| compound | symmetry | case | functional | remark | result | observed |
|---|---|---|---|---|---|---|
| W2Mo2SSe7 | Pm, no. 6 | (001) in-plane biaxial strain of +4.5%, no out-of-plane cell relaxation | GFN1-xTB (tight binding) | doubtful: it relaxed to a cell whose proportions differ from the given one's by over 8% | hole mass (harmonic mean over directions) 0.598 m_e; energy relative to the unstrained cell 41.07 meV/atom; mean in-plane stress, positive in tension 7.062 GPa | - |
| PtTe2 | P-3m1 | - | GGA-PBE | without LO-TO splitting | highest zone-center phonon frequency 162 cm⁻¹ | - |
| KHClF | Ima2, no. 46 | - | GGA-PBEsol | - | density 2.059 g/cm³; mean distance to the nearest neighbour 1.659 Å; lattice constant a 7.482 Å; lattice constant b 6.423 Å; lattice constant c 6.347 Å; mean distance from the K site to its 12 nearest neighbours 3.179 Å | - |
| C40 NbSi2 | P6222 | - | r²SCAN | - | calculated band gap 0.00 eV | band gap 0 eV (a metal, no gap) |
| B1 cadmium(II) sulfide | - | - | DFT-LDA | - | volume 19.0 Å³ per atom | CdS (F-43m): volume 24.81 Å³/atom (diffraction) |
| 2H-tungsten telluride | - | (0001) plane strained biaxially by -3% | DFT-LDA | - | calculated smallest direct gap 1.092 eV | - |
| Li2AuCl3 | P-3m1, no. 164 | - | SevenNet-l3i5 (machine-learned potential) | - | volume 18.9 Å³ per atom | - |
| In3GaAs4 | R3m, no. 160 | - | r²SCAN | without LO-TO splitting | highest zone-center phonon frequency 253 cm⁻¹ | - |
| RuFe | Cm | -0.5% biaxial strain in the (001) plane | PBE+rVV10L | doubtful | density of states within about 0.2 eV of the Fermi level 1.439 states/eV per atom | - |
| ScGaAlN3 | P3m1, no. 156 | - | PET-MAD-S 1.6 (machine-learned potential) | - | elastic constant C44 125.1 GPa; Poisson's ratio (Hill average) 0.239; longitudinal speed of sound in a polycrystal 9.076 km/s; transverse speed of sound in a polycrystal 5.315 km/s; elastic Debye temperature 824.8 K | - |
| Sc2Sb2Se3Te3 | Cm, no. 8 | under an applied pressure of 4.5 GPa | PBE+D3(BJ) | - | volume 25.1 Å³ per atom | - |
| Ge3Si | P3m1, no. 156 | - | Tersoff (force field) | - | volume 21.9 Å³ per atom | - |